* Zr5Co [#123]: HSEsol (remark: without LO-TO splitting) highest optical phonon frequency at Γ 217 cm-1
* NaLuTe2 [#166]: DFT (PBEsol) directionally averaged hole effective mass (harmonic mean) 0.280 m0, shear modulus (VRH average) 20.72 GPa, polycrystalline Young's modulus (Hill) 51.52 GPa, elastic modulus C11 71.16 GPa, elastic modulus C12 18.61 GPa
* VNO [#14]: MS0 directionally averaged hole effective mass (harmonic mean) 0.861 m0
* LaTeF [#129]: r2SCAN meta-GGA volume per atom 24 A^3/atom
* ordered MnS0.75Te0.25 [#8]: vdW-DF-cx (remark: not the ground state) magnetic moment per atom 2.4 μ_B/atom
* NaTlS [#156]: PET-OMat-S (machine-learned potential) (remark: without LO-TO splitting) highest optical phonon frequency at Γ 196 cm-1
* sodium hydride [#194]: DFT (PBEsol) volume per atom 14 A^3/atom; vs lab value: NaH (Fm-3m): volume 14.53 Å³/atom (diffraction)
* smithsonite (zinc(II) carbonate) [#167], at 3 GPa: DFT-LDA volume per atom 9 A^3/atom; vs lab value: ZnCO3 (R-3c) at ambient pressure: volume 9.39 Å³/atom (diffraction)
* body-centered cubic selenium(VI) fluoride: r²SCAN+D3(BJ) (remark: doubtful: two programs disagree under rev-vdW-DF2) volume per atom 15 A^3/atom
* ordered Ag2CdSiSe3.5S0.5 [#6]: MS-PBEl directionally averaged hole effective mass (harmonic mean) 0.535 m0
* CaMn2Bi2 [#11]: PET-OMat-S (machine-learned potential) (remark: not the ground state) ΔHf -0.1 eV atom⁻¹
* Pb4SiGe3 [P3m1], -1.5% biaxial strain in the (10-10) plane: AM05 volume per atom 31 A^3/atom